{"compound": "Ca₃SiO", "space_group": "Pnma, #62", "system": "under biaxial strain of -0.5% in the (010) plane", "method": "PBEsol", "strain energy per atom [meV/atom]": 0.515, "⟨σ_∥⟩ (tension positive) [GPa]": -0.708}
{"compound": "MoSrS₄", "space_group": "I4₁/amd, #141", "system": "under biaxial strain of +4.5% in the (001) plane", "method": "r2SCAN", "effective mass of electrons [m0]": 0.66}
{"compound": "In2Sb5", "space_group": "R-3m", "method": "PBEsol", "average volume per atom [A^3/atom]": 26.2}
{"compound": "GeBr₃", "space_group": "R3̄, #148", "system": "constrained to the GeI₃ lattice", "method": "r2SCAN+D3(BJ)", "effective mass of electrons [m0]": 1.47}
{"compound": "In4Al2Sb3As3", "space_group": "P-4m2", "system": "+2.4% biaxial strain in the (001) plane, other dimensions held", "method": "r2SCAN", "remark": "doubtful", "k at 589 nm": 1.124}
{"compound": "In₂CuCoNi₂", "space_group": "P3m1, #156", "method": "LDA", "total magnetic moment per atom [Bohr magnetons per atom]": 0.07}
{"compound": "VSeS", "space_group": "R-3m", "method": "LDA", "density of states within about 0.2 eV of the Fermi energy [states/eV per atom]": 0.815}
{"compound": "PbTa₈", "space_group": "I4/mmm, #139", "method": "r2SCAN", "density of states within about 0.2 eV of the Fermi energy [states/eV per atom]": 0.950}
{"compound": "Bi₆Sn₃SbAs₂", "space_group": "C2/m, #12", "method": "LDA", "remark": "doubtful: it includes the strain energy of another functional's geometry", "enthalpy of formation [eV per atom]": 0.06}
{"compound": "CdBr2", "system": "sheet, -1% uniaxial strain in its plane, at right angles to a shortest lattice vector", "method": "r2SCAN", "lowest zone-center optical phonon frequency (negative if imaginary) [cm-1]": 74.82}
{"compound": "C₁₂H₄Cl₄S₄", "space_group": "P2₁/c, #14", "system": "P = 1 GPa", "method": "r2SCAN+D3(BJ)", "cell parameter a [angstrom]": 3.975, "b-axis lattice constant [angstrom]": 13.73, "lattice constant c [angstrom]": 12.09, "D_calc [g/cm³]": 2.109, "average nearest-neighbor distance [angstrom]": 1.407, "smallest first-neighbour distance of carbon [angstrom]": 1.080, "expt.": "C12H4Cl4S4 (P21/c): a = 4.289, b = 13.968, c = 11.991 Å (single crystal, 123.1 K, single-crystal X-ray diffraction, on the paper's own axes)"}
{"compound": "BiBa₅SbO₂", "space_group": "Cm, #8", "method": "SevenNet-0+D3(BJ) (machine-learned potential)", "average volume per atom [A^3/atom]": 33.8}
{"compound": "Ti₃MgC", "space_group": "Pm3̄m, #221", "method": "MS-PBEl", "average volume per atom [A^3/atom]": 15.5}
{"compound": "La6UO12", "space_group": "R-3", "system": "+1.5% biaxial strain in the (0001) plane", "method": "r2SCAN+SOC", "calculated band gap E_g [eV]": 2.09}
{"compound": "Ni₃Pt₂Mn", "space_group": "Pmmm, #47", "system": "P = 4 GPa", "method": "PBEsol", "distance from nickel to the furthest atom in its first coordination sphere [angstrom]": 2.708, "ΔV/V_0 [%]": -1.925}
{"compound": "NbScO₄", "space_group": "Cmmm, #65", "system": "under uniaxial strain of -1.6% in the [100] direction", "method": "SevenNet-l3i5 (machine-learned potential)", "strain energy per atom [meV/atom]": 3.878, "uniaxial stress (tension positive) [GPa]": -6.390}